Simulation summary

defect chalcopyrite In2CdTe4 in I-4, uniaxial strain ε = +0.8% along [001] | PBEsol (remark: without LO-TO splitting) | highest optical phonon frequency at Γ 174 1/cm [experimental value: unstrained In2CdTe4 (I-42m): highest zone-centre phonon = 169 cm⁻¹ (infrared reflectivity)]
PbGeS4 in Cmmm | PBE (remark: without LO-TO splitting) | highest optical phonon frequency at Γ 303 1/cm